DFT results

| Crystal | Space group | System | Method | Volume [Å³ per atom] | expt. |
|---|---|---|---|---|---|
| Zn4S3Se | P3m1 | pressurized to 3 GPa | CHGNet 0.3.0 (machine-learned potential) | 20.2 | - |
| MgHg2SnO5 | P3m1 | - | r2SCAN+D3(BJ) | 13.6 | - |
| Ti4CN3 | Cmmm | +2% isotropic strain within the (001) plane | GFN1-xTB (tight binding) | 9.6 | - |
| Zr2SSe2Te | Cm | - | vdW-DF-C09 | 25.2 | - |
| Hf8C3N3 | C2/m | -2% isotropic strain within the (001) plane | PET-OMAD-S (machine-learned potential) | 13.1 | - |
| cubic PbTiO3 | Pm-3m | started as Pmmm | DFT-PBEsol | 12.1 | PbTiO3 (P4mm): volume 12.66 Å³/atom (90 K, diffraction) |
| SbAuS3 | R3c | pressurized to 0.5 GPa | DFT-PBEsol | 22.3 | - |
| AlB5Sb6 | P-62m | - | PBE+D3(BJ) | 22.7 | - |
| BaMg2P2 | P-3m1 | +0.75% isotropic strain within the (0001) plane | optB88-vdW | 25.5 | - |
| Fe | I4/mmm | -0.5% biaxial strain in the (001) plane | MACE-MPA-0 (machine-learned potential) | 10.2 | unstrained Fe (Im-3m): volume 11.78 Å³/atom (diffraction) |
| cubic CsSnBr3 | - | - | PBEsol+D3 | 37.2 | - |
| Ga3P2As | I-4m2 | - | MACE-MPA-0 (machine-learned potential) | 21.8 | - |
| PbGa5P4 | R3m | - | DFT-PBE | 23.0 | - |
| LiGaTe2 | P4/mmm | - | MACE-MPA-0 (machine-learned potential) | 25.9 | - |
| TaInO2 | P-6m2 | - | DFT-PBEsol | 13.7 | - |
| RbLaS2 | R-3m | -0.8% [0001] uniaxial strain | DFT-PBEsol | 29.6 | unstrained RbLaS2 (R-3m): volume 30.54 Å³/atom (293 K, diffraction) |
| W2Se3Te | P3m1 | -2% [11-20] uniaxial strain | optB88-vdW | 22.5 | - |
| Zn2SSe | P-4m2 | - | PET-MAD-S 1.6 (machine-learned potential) | 21.1 | - |
| Ir5B4 | P63/mmc | +1% isotropic strain within the (0001) plane | DFT-PBEsol | 11.1 | - |
| Sn4GeSi3 | Pm | -1% uniaxial strain along [010] | DFT-PBE | 28.2 | - |
| Pb3SiS | P3m1 | pressurized to 2 GPa | PET-OMAD-S (machine-learned potential) | 25.9 | - |
| Pb2HfSnO6 | P4/mmm | at 2.5 GPa | DFT-PBE | 14.0 | - |
| Al5P3As2 | R3m | - | DFT-PBEsol | 21.4 | - |
| Au | Im-3m | - | DFT-PBEsol | 17.1 | Au (Fm-3m): volume 16.88 Å³/atom (293 K, diffraction) |